Calculated properties

* ZrPtZn₂ (Cmcm): r²SCAN spectral extent of optical hyperbolicity 0.00 eV, average imaginary part of the interband relative permittivity (800–2500 nm) 40
* TaCrB (Pnma): r²SCAN tantalum 5d occupation number per atom 3.9, centroid of the occupied Ta 5d PDOS (E_F = 0) -3.15 eV, chromium 3d occupation number per atom 5.1, centroid of the occupied Cr 3d PDOS (E_F = 0) -2.49 eV, boron 2p occupation number per atom 2.6, centroid of the occupied B 2p PDOS (E_F = 0) -3.70 eV
* Rb₂NaTlAs₂ (Ibam): r²SCAN+rVV10 mean Bader atomic volume of rubidium 31.4 Å3, mean Bader atomic volume of sodium 10.2 Å3, mean Bader atomic volume of thallium 26.4 Å3, mean Bader atomic volume of arsenic 44.3 Å3
* CrCo₂ZnC (P4/mmm): r²SCAN magnitude of C_Q(Co) 59.5 MHz, highest nuclear quadrupole resonance frequency of cobalt 12.6 MHz, Zn-site V_zz 1.37 ×10²¹ V/m², (V_xx − V_yy)/V_zz at the Zn site 0.00, magnitude of C_Q(Zn) 4.05 MHz, highest nuclear quadrupole resonance frequency of zinc 1.22 MHz
* NiWO4 (P21/c): r²SCAN+U slope of E_g versus pressure -24.0 meV/GPa, calculated band gap volume deformation potential 4.51 eV, calculated volume deformation potential of the minimum direct band gap 4.41 eV, volume scaling exponent of the magnetic moment 0.12, B 188 GPa; vs lab value: NiWO4 (monoclinic wolframite, P2/c): bulk modulus 137 GPa (powder, high-pressure synchrotron XRD)
* ordered SrPd₂As₁.₅P₀.₅ (P4̄m2): r²SCAN maximum ρλ over the transport axes 49.3 ×10⁻¹⁶ Ω m²
* Ti3Ru2Rh (P4/mmm): r²SCAN imaginary part of the dielectric constant due to interband transitions at 0.5 eV 43, imaginary part of the dielectric constant due to interband transitions at 0.75 eV 34, imaginary part of the dielectric constant due to interband transitions at 1 eV 25, imaginary part of the dielectric constant due to interband transitions at 1.25 eV 22, imaginary part of the dielectric constant due to interband transitions at 1.5 eV 20, imaginary part of the dielectric constant due to interband transitions at 2 eV 28
* ordered LaNiGa₀.₅Al₀.₅ (Pm): r²SCAN maximum ρλ over the transport axes 27.7 ×10⁻¹⁶ Ω m²
* Ti₃Cu₂Al₄ (C2/m): r²SCAN B_0 129 GPa
* CeYO2S (P3m1): r²SCAN mean Bader atomic volume of cerium 18.3 Å3, mean Bader atomic volume of yttrium 13.4 Å3, mean Bader atomic volume of oxygen 14.6 Å3, mean Bader atomic volume of sulfur 27.7 Å3
* ZnBeSe₂ (P3m1): r²SCAN+SOC valence-band spin splitting Δ_v 0.00 meV, SOC-induced conduction-band spin splitting 0.00 meV, spin-splitting parameter α of the conduction band 0.09 eV Å
* Pd₂AuIn (Fm3̄m): r²SCAN average volume per atom 16.7 Å³ per atom